First-principles data

Q: What does HSE06 give for PbSi₅Ge₆ (space group C222)?
A: The calculated min. direct gap is 0.762 eV.

Q: What does LDA give for ordered WSe₀.₂₅Te₁.₇₅ (space group Pm)?
A: The electron band mass is 0.59 m0.

Q: What does PBEsol give for NaAc₂FeS₆ (space group Fm3̄m)?
A: The lowest zone-center optical phonon frequency (negative if imaginary) is -110.8 cm^-1.

Task: estimate the r2SCAN result for RuPdSi₄ (space group R3̄m).
Answer: E_form -0.25 eV atom⁻¹

In the lab, TiS3 (P21/m) shows a band gap of 1.0 eV.
Q: What does MGGAC give for titanium trisulphide (TiS₃) (space group P2₁/m)?
A: The calculated min. direct gap is 0.705 eV.

Q: What does r2SCAN give for Na₂SnMoN₄ (space group I4̄) (remark: doubtful)?
A: The directionally averaged hole effective mass (harmonic mean) is 2.012 m0.

In the lab, W2B (I4/mcm) shows a volume of 12.26 Å³/atom (diffraction).
Task: estimate the HSE06 result for tungsten hemiboride (W₂B) (space group I4/mcm).
Answer: atomic volume 12.2 Å³/atom

Task: estimate the HSE06 result for Lu₃CuO₆ (space group P1̄) (ε_[010] = +3%, uniaxial).
Answer: calculated bandgap energy 1.90 eV

Q: What does vdW-DF-cx give for HfPtO₄ (space group I4₁md) (remark: doubtful: it includes the strain energy of another functional's geometry)?
A: The E_form is -2.12 eV atom⁻¹.

Q: What does r2SCAN give for Ir4Ni3Ag (space group P-4m2)?
A: The crystallographic density Dx is 16.43 g/cm³, the average nearest-neighbor distance is 2.644 angstrom, the a-axis lattice constant is 3.752 angstrom, the c lattice constant is 7.557 angstrom and the mean bond length between the Ir site and its 12 nearest neighbours is 2.652 angstrom.

Task: estimate the PBEsol result for ordered Cd₀.₇₅Zn₀.₂₅Se (space group R3m).
Answer: elastic tensor component C13 38.28 GPa, elastic tensor component C33 92.47 GPa, elastic tensor component C44 14.96 GPa, Poisson's ratio (Hill) 0.355, longitudinal sound velocity vl (polycrystalline) 3.711 km/s and S-wave velocity of the polycrystalline material 1.757 km/s

Task: estimate the PBEsol+DMFT result for KV₂S₂O (space group P4/mmm) (+1.6% (001) biaxial strain).
Answer: calculated bandgap energy 0.00 eV

Task: estimate the optB86b-vdW result for Hf₄GaS₈ (space group F4̄3m) (remark: doubtful: it includes the strain energy of another functional's geometry).
Answer: E_form -1.55 eV atom⁻¹

Task: estimate the rVV10 result for silver(II) hexafluoroantimonate (AgSb₂F₁₂) (space group P1̄).
Answer: compression modulus 20 GPa

Task: estimate the rVV10 result for ordered TiS₀.₅Se₁.₅ (space group P2/m).
Answer: crystallographic density Dx 4.567 g/cm³, average nearest-neighbor distance 2.525 angstrom, a-axis lattice constant 6.042 angstrom, unit-cell parameter b 3.493 angstrom, c lattice constant 12.57 angstrom and β angle of the conventional unit cell 91.12 °

Q: What does r2SCAN give for silicon(IV) selenide (SiSe₂) (space group P2₁/c) (ε_[010] = -1%, uniaxial)?
A: The strain-induced change in total energy is 0.176 meV/atom and the longitudinal stress in uniaxial tension (+) or compression (−) is -0.199 GPa.

Q: What does r2SCAN give for stannous sulfide (SnS) (space group P6̄m2)?
A: The DOS within ~0.2 eV of EF is 0.206 states/eV per atom and the mean carrier speed at the Fermi energy is 7.151 10⁵ m/s.

Q: What does rMS-RPBEl give for TiCo₄Ge₃ (space group I4/mmm)?
A: The net magnetization is 0.47 μB/atom.

Task: estimate the SevenNet-l3i5 (machine-learned potential) result for RuPtGe₂Si₂ (space group R3̄m).
Answer: E_form -0.30 eV atom⁻¹

Q: What does GLLB-SC give for SiSSe (space group P21/c) (-2% uniaxial strain along [001]) (remark: doubtful)?
A: The electron band mass is 0.72 m0.

Task: estimate the MACE-MPA-0+D3(BJ) (machine-learned potential) result for BaHfAs2O8 (space group P-3m1) (remark: without LO-TO splitting).
Answer: highest optical phonon frequency at Γ 943 cm^-1

Task: estimate the PBEsol+DMFT result for InVF₆ (space group Fm3̄m).
Answer: largest paramagnetic-state d-shell local moment at long times 1.966 μ_B and maximum instantaneous local moment of a d shell 2.078 μ_B

Task: estimate the LAK result for ordered Ba₀.₅Sr₀.₅ZnSn (space group P3̄m1).
Answer: calculated bandgap energy 0.00 eV

Task: estimate the PBEsol result for CoPtNi₃Al₅ (space group I4mm) (-1.5% (001) biaxial strain).
Answer: atomic volume 12.1 Å³/atom

Task: estimate the r2SCAN result for ScFeC₂ (space group P4/nmm) (remark: doubtful).
Answer: E_form -0.34 eV atom⁻¹

Q: What does SevenNet-l3i5 (machine-learned potential) give for RbCuGaF₆ (space group P312)?
A: The E_form is -2.37 eV atom⁻¹.

Task: estimate the LDA result for WIr₂Co (space group I4/mmm) (+−+− spin arrangement).
Answer: calculated bandgap energy 0.00 eV

Q: What does PBEsol give for Ag₂CuS₂ (space group P2₁/c) (P = 16 GPa)?
A: The atomic volume is 14.3 Å³/atom.

Q: What does PBEsol give for Ti₄CoSe₈ (space group C2/m)?
A: The DOS within ~0.4 eV of EF is 0.523 states/eV per atom, the spin polarization near the Fermi level is -6.06 % and the highest spin moment of any atom is 0.797 μ_B.

Q: What does LDA give for Ba₂Fe₂OSe₂H₂ (space group I4/mmm) (remark: doubtful: it includes the strain energy of another functional's geometry)?
A: The E_form is -0.90 eV atom⁻¹.

Q: What does r2SCAN+D3(BJ) give for C₇Cl₉N (space group Fdd2)?
A: The crystallographic density Dx is 1.973 g/cm³, the average nearest-neighbor distance is 1.590 angstrom, the a-axis lattice constant is 17.12 angstrom, the unit-cell parameter b is 18.15 angstrom, the c lattice constant is 9.037 angstrom and the average Cl-site bond length (first coordination sphere) is 1.756 angstrom.

Q: What does LDA give for InGa₃Al₂N₆ (space group C222) (-2% (001) biaxial strain)?
A: The calculated min. direct gap is 1.937 eV.